Mg2HgZnO4 (010) surface (space group Amm2), 12.0 Å thick; r²SCAN; IP: 5.67 eV
Sc4Sb4Se8TeS3, nanosheet; LDA (remark: doubtful); IP: 5.07 eV
ordered Sn0.5Si0.5O2 (110) surface (space group C2221), 10.2 Å thick; GGA-PBEsol; IP: 8.38 eV
PbMgSSe (space group R3m), Ga incorporated on the Pb sublattice (Ga_Pb), 1 in every 7 substituted; GGA-PBEsol; a-axis lattice constant: 3.955 angstrom; cell parameter along the c axis: 19.90 angstrom; average distance from the impurity site to the 6 nearest atoms: 2.896 angstrom; volume change per atom: -1.892 %
InGaP2 (space group P3m1), (11-20) surface, 10.0 Å film; r2SCAN+D3(BJ); surface energy σ: 0.78 J m-2
ordered In0.5Ga0.5Sb (100) surface (space group Pmn21), 6.7 Å thick; GGA-PBEsol; IP: 4.73 eV
InAlSbBi (11-20) surface (space group R3m), 9.2 Å thick; SCAN; IP: 4.69 eV
HfWN2 (space group P-6m2), Sn substituting for W, 1 in 9; GGA-PBEsol; a-axis lattice constant: 2.939 angstrom; cell parameter along the c axis: 5.833 angstrom; average distance from the impurity site to the 6 nearest atoms: 2.271 angstrom; volume change per atom: 1.125 %
ZrSiSe (space group P4/nmm); MACE-MPA-0+D3(BJ) (machine-learned potential); average volume per atom: 17.8 Å3/atom [experiment: volume 18.30 Å³/atom (diffraction)]
1T-TiS2 (space group P-3m1), neutral Ti interstitial, 27-atom cell, Ti-rich; PBE+D3(BJ); defect formation enthalpy ΔH_f: -2.96 eV
HfSn3Se8 (space group P2/m), nanosheet, 1 layer thick; PBE+D3(BJ); ⟨d_NN⟩: 2.707 angstrom; vertical height h between the lowest and highest atoms: 3.244 angstrom; a-axis lattice constant: 3.793 angstrom; lattice parameter b: 13.25 angstrom
B3N2P (space group P3m1), neutral P vacancy, 24-atom cell, from the pure elements; GGA-PBE (remark: doubtful: it includes the strain energy of another functional's geometry); defect formation enthalpy ΔH_f: 2.26 eV
ZrGeSi4N8 (space group Pm); rev-vdW-DF2 (remark: doubtful: it includes the strain energy of another functional's geometry); ΔE_f: -0.95 eV per atom
rock-salt PbS; GGA-PBE; a-axis lattice constant: 6.000 angstrom [experiment: a = 5.92 Å (NaCl type, 298 K)]
Si4Ge3C (space group P-43m); GFN1-xTB (tight binding); average volume per atom: 19.5 Å3/atom
Sb2Te3 (space group R-3m), sheet, 3 layers; LDA; IP: 4.83 eV
Ga3AlAsN3 (space group Pm); GGA-PBEsol; density of states within about 0.4 eV of the Fermi energy: 0.060 states/eV per atom; mixing enthalpy with respect to Pm Ga3AlN4 and Pm Ga3AlAs4: 265.7 meV per atom
alpha-cristobalite GeO2 (space group P41212), (100) surface, 9.9 Å film; GGA-PBEsol; IP: 8.28 eV
Ge3Sn (space group P3m1); GGA-PBE; a-axis lattice constant: 4.220 angstrom; cell parameter along the c axis: 6.969 angstrom
HfTaMoNb2C5 (space group Imm2); PW91 (remark: doubtful: the cell and its end members may not have kept one structure); mixing enthalpy with respect to Imm2 HfTa2Nb2C5 and Imm2 HfMo2Nb2C5: -2.380 meV per atom
VCrP2Se8 (space group C2), sheet, 2 layers; LDA; WF: 5.11 eV
ZrOSe (space group P4/nmm), neutral H in an interstitial position (H_i), calculated in a cell of 24 atoms; r²SCAN; largest displacement of a host atom: 0.141 angstrom
GaSb (110) surface, 17.3 Å thick; GGA-PBEsol; conduction band minimum below the vacuum level: 4.07 eV [experiment: electron affinity 4.06 eV (single crystal, (110) face, photoelectric threshold minus gap)]
MgTiCu2 (space group P4/mmm), (110) surface, 4.4 Å film; GGA-PBE; WF: 3.93 eV
Pt3Ni5Ge2Si2 (space group P3m1); rSCAN; density of states within about 0.4 eV of the Fermi energy: 0.396 states/eV per atom
VWS4 (space group P-6m2), neutral antisite S on the W sublattice (S_W), 24-atom supercell, elemental reference states; GGA-PBEsol (remark: doubtful: it includes the strain energy of another functional's geometry); defect formation enthalpy ΔH_f: 5.80 eV
MoReS2Te2 (110) surface (space group Imm2), 5.1 Å thick; GGA-PBE; ⟨d_NN⟩: 2.484 angstrom; slab thickness between the outermost nuclei: 3.942 angstrom; smallest interatomic separation: 2.323 angstrom
CdSbS2Br (space group C2/m), Bi incorporated on the Cd sublattice (Bi_Cd) (next to 4 Br and 2 S), 1 in every 6 substituted; r2SCAN+D3(BJ); substitution energy E_sub: 1.81 eV
Ti3NbC2 (space group Imm2), neutral Ti vacancy (site 3 of 3), 24-atom cell, from the pure elements; r²SCAN; defect formation enthalpy ΔH_f: 4.58 eV
Ga3AlN4 (space group Cm), (010) surface, 6.3 Å film; GGA-PBEsol; calculated bandgap energy: 2.05 eV [experiment: Al0.25Ga0.75N (alloy, amorphous): optical gap 4.1 eV (film, from transmission cutoff near 300 nm, UV-visible transmission)]
Nb3Mo4 (space group C2/m); LDA (remark: doubtful: it includes the strain energy of another functional's geometry); ΔE_f: -0.10 eV per atom
HfGe5N8 (space group I-4); WC; calculated largest eigenvalue gap in the neighborhood of the Fermi level: 1.467 eV; calculated HOMO-LUMO gap: 1.467 eV